Crystal; Space group; Case; observed; Theory; Average volume per atom [Å3/atom]
orthorhombic NNbO2Sr; No. 46; at a pressure of 15 GPa; -; HSE06; 12.3
rhombohedral C2Y3; No. 166; -; -; r2SCAN; 21.5
tetragonal Mn4NbSc; No. 123; -; -; PBEsol; 13.2
MgCu4P2; R-3m; -2% uniaxial strain along [11-20]; -; PBEsol; 13.4
tetragonal GaIn4N5; No. 82; -1.2% isotropic strain within the (001) plane; -; GFN1-xTB (tight binding); 16.1
rhombohedral Cd5S6SeZn2; No. 160; -; -; r2SCAN; 24.2
CO2; Pbcn; -; CO2 (Pa-3): volume = 14.82 Å³/atom (150 K, diffraction); LDA; 12.3
Mn3Fe4Co; P2/m; at 5 GPa; -; MACE-MPA-0 (machine-learned potential); 10.9